Calculated properties

Formula  Symmetry  System  Theory  Remark  Result  experiment
L10 NiFe  P4/mmm  -  DFT-PBE  -  net magnetization 1.63 Bohr magnetons per atom  NiFe (alloy, Fm-3m): saturation moment per atom = 1.64 μB (magnetic induction)
HfTi2CN2  Imm2  (010) facet, thickness t = 6.5 Å  PET-MAD-S 1.6 (machine-learned potential)  -  specific surface energy 1.68 J/m2  -
tantalum tungsten selenide TaWSe4  P-3m1  H_i[0], 36-site supercell  rev-vdW-DF2  -  N(E) within ~0.4 eV of EF 0.440 states/eV per atom  -
ZrTiO4  I-4m2  (100) surface, 3.9 Å film  DFT-PBEsol  -  valence band maximum below the vacuum level 7.19 eV  -
MoSi2-type ZnTi2  I4/mmm  (110) facet, thickness t = 6.4 Å  RPBE  -  calculated band gap Eg 0.00 eV  -
manganese thiophosphate  C2/m  H_i[0], 30-site supercell  vdW-DF  doubtful  net spin magnetization integrated over the cell 0.014 μB; largest local spin magnetic moment μ_spin 4.294 μB  -
intermetallic CoCu  R-3m  (11-20) facet, thickness t = 6.1 Å  DFT-PBE  -  net magnetization 0.84 Bohr magnetons per atom  -
CoPt2NiSi2  R3m  -  DFT (LDA)  doubtful: it includes the strain energy of another functional's geometry  E_f -0.49 eV per atom  -
GeSb2Se2Te2  R3m  -  rVV10  -  c13 25.72 GPa; c33 48.93 GPa; c44 26.96 GPa; isotropic Poisson ratio (VRH) 0.260  -
ordered Ta0.5Nb0.5WO4  Cmm2  -  PET-OMAD-S (machine-learned potential)  -  Voigt–Reuss–Hill shear modulus 114.4 GPa; VRH Young's modulus 299.5 GPa; isotropic Poisson ratio (VRH) 0.309; aggregate compressional wave velocity VP 6.660 km/s; polycrystalline shear wave velocity 3.502 km/s; Debye temperature from elastic wave velocities 517.9 K  -
SnGeSe4  P2/m  -  SevenNet-l3i5 (machine-learned potential)  doubtful: it includes the strain energy of another functional's geometry  E_f -0.21 eV per atom  -
barium monosilicide  -  (100)-oriented slab, approximately 8 Å thick, with Y on the outermost Ba sites  DFT (LDA)  -  calculated band gap Eg 0.00 eV  -
intermetallic PtNiAl3  -  (11-20)-oriented slab, approximately 8 Å thick, with Ru on the outermost Al sites  DFT-PBE  -  ⟨dNN⟩ 2.427 angstrom; thickness excluding van der Waals radii 6.202 angstrom; distance from a substituted site to the nearest host atom in the film 2.427 angstrom  -
Li4Cd2SnGeS8  Pm  -  DFT-PBE  doubtful: it includes the strain energy of another functional's geometry  E_f -0.85 eV per atom  -
molybdenum(IV) selenide  -  2D sheet  PW91  -  valence band maximum below the vacuum level 5.55 eV  -
AlGa2SbAs2  Imm2  (010) facet, thickness t = 6.3 Å  DFT-PBE  -  specific surface energy 0.56 J/m2  -